Simulation summary

formula  symmetry  system  method  remark  result  experiment
hexagonal BN  P-6m2, hexagonal  -  GLLB-SC  doubtful  harmonic mean of the directional hole effective masses 1.496 m0  -
rhombohedral Sb  R-3m  -  PBE+SOC  doubtful  density of states within about 0.2 eV of the Fermi energy 0.082 states/eV per atom  -
hexagonal ZrMoN2  P-6m2, hexagonal  -1.5% biaxial strain in the (0001) plane  PET-MAD-S 1.6 (machine-learned potential)  -  average volume per atom 11 A^3/atom  -
tetragonal Ta2S5  I4/mmm, tetragonal  -  PBE  -  a 6.502 angstrom; unit-cell edge length c 11.38 angstrom; density ρ 3.603 g/cm3; avg. NN distance r_NN 2.332 angstrom  -
trigonal Fe5Ni  P-3m1, trigonal  -  EAM (force field)  -  elastic tensor component C44 32.57 GPa; Poisson's ratio (Hill) 0.367; longitudinal wave velocity of the polycrystalline aggregate 4.525 km/s; transverse sound velocity v_t of the polycrystalline aggregate 2.073 km/s; Debye temperature from elastic constants 306.6 K  -
monoclinic Pt3Ag5  Pm, monoclinic  -  EAM (force field)  -  bulk modulus 135 GPa  -
tetragonal ordered Hf0.5Zr0.5O2  P-4m2, tetragonal  -2% uniaxial strain along [001]  PBEsol  -  a 3.577 angstrom; unit-cell edge length c 5.051 angstrom; density ρ 8.572 g/cm3; avg. NN distance r_NN 2.076 angstrom; smallest first-neighbour distance of oxygen 2.070 angstrom; maximum distance from O to its first-shell neighbors 2.081 angstrom  -
rhombohedral Hf2Si3C5  R3m, rhombohedral  -  LDA  doubtful: it includes the strain energy of another functional's geometry  ΔH_f 0.4 eV/atom  -
hexagonal CdCo6Ge6  P6/mmm, hexagonal  -  MACE-MPA-0 (machine-learned potential)  -  bulk modulus 158 GPa  -
Hf3TiSe4Te4  -  free-standing 2D crystal  LDA  doubtful  WF 5.1 eV  -
wurtzite MgO  P6_3mc, hexagonal  -1.6% uniaxial strain along [1-100]  MACE-MPA-0+D3(BJ) (machine-learned potential)  -  average volume per atom 12 A^3/atom  unstrained MgO (Fm-3m): volume 9.31 Å³/atom (296 K, diffraction)
trigonal ordered In0.25Ga0.75S  P3m1, trigonal  -  r2SCAN+D3(BJ)  -  ΔH_f -0.8 eV/atom  -